Q: What does GGA-PBE give for α-CdSO4 [Pmn21]?
A: The volume is 13.0 Å³ per atom.
Experimentally, CdSO4 (Pmn21) has a volume of 12.12 Å³/atom (diffraction).

Task: estimate the GGA-PBE result for orthorhombic WMo intermetallic [#65].
Answer: longest distance from Mo to its first shell of neighbours 2.754 Å

Task: estimate the SevenNet-l3i5 (machine-learned potential) result for tetragonal Mg₂LuTaO₆ (magnesium lutetium tantalum oxide) [#123].
Answer: formation energy -2.40 eV per atom

Task: estimate the r²SCAN result for rhombohedral AlIn₂GaO₆ (aluminum indium gallium oxide) [#146].
Answer: volume 10.9 Å³ per atom